DFT results

| Crystal | Symmetry | Functional | Remark | Result | experimental value |
|---|---|---|---|---|---|
| Au₄Ba₃Sr | #156 | DFT-HSE06 | - | theoretical band gap 0.00 eV | - |
| MoHfTi₂C₄ | #12 | DFT-PBEsol | - | volume 10.5 Å³ per atom | - |
| Li₂IrMg | #216 | DFT-r2SCAN | doubtful | mean Fermi velocity 6.501 10⁵ m/s | - |
| WCaO₄ | #88 | MACE-MPA-0 (machine-learned potential) | - | bulk modulus 69 GPa | bulk modulus 74 GPa (scheelite, powder, ADXRD in diamond-anvil cell) |